Zr3Pt2Be (Fd-3m) was studied in r2SCAN, where its volume equals 17.7 Å³/atom.

RbSiF5 (No. 33) was studied in r2SCAN, where its volume equals 14.3 Å³/atom.

Within r²SCAN+D4, Au6SeS3 (No. 3) is found to have a volume of 23.6 Å³/atom.

Within r2SCAN, GdMnFe (No. 74) is found to have a volume of 18.7 Å³/atom.

SnVF6 (No. 148) was studied in r²SCAN+U, where its volume equals 15.1 Å³/atom.

Within r2SCAN, silica (No. 148) is found to have a volume of 17.9 Å³/atom. Experiment gives SiO2 (P3221) a volume of 12.55 Å³/atom (diffraction).

Within r2SCAN, ScMoF6 (Fm-3m) is found to have a volume of 16.7 Å³/atom.

Within PBE, Lu3S3I2Br (No. 59) is found to have a volume of 36.2 Å³/atom.

Within r2SCAN, Sc2MgIr (No. 225) is found to have a volume of 18.5 Å³/atom.

Within LDA, LiSb3O8 (No. 12) is found to have a volume of 11.2 Å³/atom. When LiSb3O8 (P21/c) is measured, the volume is 11.20 Å³/atom (diffraction).

ZrFeP (No. 62) was studied in r2SCAN, where its volume equals 14.1 Å³/atom.

Within r²SCAN+U, K3U4O12 (No. 166) is found to have a volume of 19.5 Å³/atom.